When Ti2CO (space group R3m) is calculated with r2SCAN, the calculated bandgap is 0.00 eV.

When tetragonal ordered GaP0.8As0.2 (space group I-4m2) is calculated with LDA, the bulk modulus B is 86 GPa.

We ran PBEsol on orthorhombic Ni2YLa2 (space group Cmmm) (remark: without LO-TO splitting) and found that its ω_max(Γ) is 161 1/cm.

We ran rVV10 on orthorhombic TiSSe (space group Pmn2_1) and found that its minimum optical phonon frequency ω_min at the Γ point (imaginary modes negative) is -37.92 1/cm.

Measurements on GaCuO2 (R-3m) find a band gap of 2.55 eV (powder, optical absorption). We ran HSE06 on alpha-GaCuO2 and found that its calculated bandgap is 2.42 eV.

We ran MACE-MPA-0 (machine-learned potential) on orthorhombic NiCr4 (space group Fmmm) and found that its V/N is 11.6 Å3/atom.

We ran AM05 on monoclinic ordered Na3GaAs1.5P0.5 (space group Cm) (remark: doubtful: it includes the strain energy of another functional's geometry) and found that its formation energy per atom is -0.40 eV/atom.

When CoGe (space group P6/mmm) is calculated with PBEsol+DMFT, the maximum PM-phase persistent d-shell moment is 0.097 Bohr magnetons, the largest unscreened (instantaneous) d-shell local moment is 1.371 Bohr magnetons and the ratio of the quasiparticle effective mass to the band mass is 1.276.

We ran M08-SO on triclinic LaSeO3F (space group P-1) (under uniaxial strain of -1.5% in the [001] direction) and found that its calculated direct gap Eg,dir is 8.189 eV.

When rhombohedral ZnMg6S2Se5 (space group R3m) is calculated with PBEsol, the minimum optical phonon frequency ω_min at the Γ point (imaginary modes negative) is 25.35 1/cm.

We ran MACE-MPA-0 (machine-learned potential) on tetragonal PtW2 (space group I4/mcm) and found that its formation energy per atom is 0.15 eV/atom.

When tetragonal MgCaAsH (space group P4/nmm) is calculated with LDA (VWN), the direction-averaged hole mass mh (harmonic mean) is 0.623 m0.

We ran SevenNet-l3i5 (machine-learned potential) on trigonal ZrHf2CN2 (space group P3m1) (+3% axial strain along [11-20] at fixed cross-section) and found that its minimum optical phonon frequency ω_min at the Γ point (imaginary modes negative) is 75.79 1/cm.

We ran r2SCAN on MgZnCdSe3 (space group P21) and found that its average electronic part of the relative permittivity is 5.498 and its n_avg (long-wavelength limit, mean over directions) is 2.345.

When hexagonal Al2Ni3Ca (space group P6/mmm) (under an applied pressure of 8 GPa) is calculated with LDA, the V/N is 13.4 Å3/atom.

We ran HSE06+D3(BJ) on Zr3Se2SH3Cl3 (space group Cm) and found that its formation energy per atom is -1.51 eV/atom.